Simulation summary

According to PBE, TiMo₅ (space group P4/mmm, No. 123) (-1% strain applied along the [100] axis) has a c-axis lattice parameter of 9.552 Å, a density of 9.274 g/cm³, a mean nearest-neighbour distance of 2.722 Å, a min. Mo–1NN distance of 2.708 Å, a maximum first-shell Mo–neighbour separation r_max of 2.757 Å and a mean transverse normal strain of 0.276 %.
At the r²SCAN+rVV10 level, BN (space group P-6m2, No. 187) (remark: doubtful: it includes the strain energy of another functional's geometry) shows an energy per atom referenced to the P63/mmc structure of -2.79 meV/atom.
According to LDA, ordered Mo₀.₇₅W₀.₂₅S₂ (space group Imm2, No. 44) has a formation enthalpy of -1.17 eV atom⁻¹.
According to PBEsol, Pd₂AuIn₂ (space group P3m1, No. 156) has a density of states N(E) averaged over approximately EF ± 0.2 eV of 0.391 states/eV per atom.
At the r²SCAN+D3(BJ) level, CuPt-ordered In₀.₅Ga₀.₅As (space group R3m, No. 160) (+3% equibiaxial strain in (0001)) shows a cell volume per atom of 26.4 Å^3/atom.
At the r²SCAN+rVV10 level, ordered Cd₀.₅Zn₀.₅O (space group P-4m2, No. 115) (+1.5% strain applied along the [100] axis) shows a strain energy per atom of 0.656 meV/atom and a uniaxial tensile stress (negative in compression) of 1.104 GPa.
According to PET-OMat-S+D3(BJ) (machine-learned potential), SbOBr (space group Pnma) has a frequency of the lowest Γ-point optical mode (negative values denote imaginary frequencies) of 38.63 cm⁻¹.
According to LDA+SOC, Ag has a density of states N(E) averaged over approximately EF ± 0.2 eV of 0.272 states/eV per atom and an average band velocity magnitude at EF of 14.07 10⁵ m/s.
At the LDA level, PtAlPb (space group Imma, No. 74) shows a density of states N(E) averaged over approximately EF ± 0.2 eV of 0.251 states/eV per atom.
According to r2SCAN, MoB-type WB (-1% strain applied along the [110] axis) has a cell volume per atom of 10.3 Å^3/atom. When unstrained WB (I41/amd) is measured, the volume is 10.27 Å³/atom (diffraction).
At the PBEsol level, Mn₃InN (space group Pm-3m, No. 221) shows a density of 8.743 g/cm³, a mean nearest-neighbour distance of 2.069 Å, a lattice parameter a of 3.821 Å and an average In-site bond length (12 nearest neighbors) of 2.702 Å. In experiments on it, a = 4.021 Å (cubic, 298 K).
At the optB88-vdW level, BaSrHf₂O₆ (space group P4/mmm, No. 123) (4.5 GPa) shows an average electron effective mass of 0.48 mₑ.
At the HSE06@PBE level, Ga2AlPAs2 (space group P3m1) (+1.5% biaxial strain in the (11-20) plane) shows a calculated band gap Eg of 1.59 eV.
According to PBEsol, WMoSSe₃ (space group P3m1, No. 156) (remark: doubtful: it includes the strain energy of another functional's geometry) has a formation enthalpy of -0.71 eV atom⁻¹.
According to PBE, ZrNb₂V₃N₆ (space group P3m1, No. 156) has a calculated band gap Eg of 0.00 eV.
At the LDA level, BaSrZr₂O₆ (space group Pmm2, No. 25) shows an average electron effective mass of 0.56 mₑ.
At the PBE+D4 level, β-InSe (space group P63/mmc) (at 2 GPa) shows a cell volume per atom of 28.0 Å^3/atom.
At the r2SCAN level, ordered Ga₀.₈Al₀.₂As (space group Imm2, No. 44) (+0.75% strain applied along the [010] axis) shows a lattice parameter a of 4.010 Å, a b lattice parameter of 20.18 Å, a c-axis lattice parameter of 5.651 Å, a density of 4.942 g/cm³, a mean nearest-neighbour distance of 2.455 Å and a min. Al–1NN distance of 2.452 Å.
According to SevenNet-0 (machine-learned potential), As₂Os₂O₇ (space group Fd-3m, No. 227) has a compression modulus of 233 GPa.
At the PBE level, wurtzite CdO (space group P63mc) (remark: without LO-TO splitting) shows a highest Γ-point phonon frequency of 422 cm⁻¹. In experiments on CdO (rocksalt, Fm-3m), the highest zone-centre phonon is 262 cm⁻¹ (infrared measurements).
At the PET-OMat-S (machine-learned potential) level, TiCo₂NiSi₂ (space group Pmc2₁, No. 26) (+1.5% strain applied along the [100] axis) shows a cell volume per atom of 11.9 Å^3/atom.
According to PBE+U, CoV2O4 (space group I41/amd) has a lattice parameter a of 6.029 Å and a c-axis lattice parameter of 8.621 Å.
At the PBEsol level, Cu₂Al₂S₃Se (space group C2, No. 5) shows a formation enthalpy of -0.78 eV atom⁻¹.
At the PBEsol level, InAlO₃ (space group C2/m, No. 12) shows an average Al-site bond length (6 nearest neighbors) of 1.960 Å.
According to HSE06@PBE, Te₃MoO₁₂ (space group R-3, No. 148) (-0.5% equibiaxial strain in (0001)) has a calculated min. direct gap of 3.303 eV.
At the LDA level, GaAl₂N₃ (space group Cmc2₁, No. 36) shows a cell volume per atom of 10.5 Å^3/atom.
At the SCAN level, fcc Co shows a cell volume per atom of 10.7 Å^3/atom. As measured, it has a volume of 11.13 Å³/atom (291 K, diffraction).
According to HSE06@PBE, a sheet of ZrSnS4 (+2.4% uniaxial strain in its plane, at right angles to a shortest lattice vector, other dimensions held) has an electron affinity χ of 6.05 eV.
According to PBE+D3(BJ), H₂O (space group Cmc2₁, No. 36) has a calculated band gap Eg of 5.56 eV. In experiments on H2O (ice, P63/mmc), the optical gap is 7.4 eV (ultraviolet absorption edge).
According to r2SCAN, Al₂Mn (space group Fm-3m, No. 225) has a cell volume per atom of 17.6 Å^3/atom.
According to PBE, a sheet of NbSnS4 (+0.75% uniaxial strain in its plane, at right angles to a shortest lattice vector) has a density of states N(E) averaged over approximately EF ± 0.2 eV of 0.454 states/eV per atom.
According to LDA, antifluorite Rh₂P has a cell volume per atom of 13.6 Å^3/atom. In experiments on Rh2P (Fm-3m), the volume is 13.85 Å³/atom (diffraction).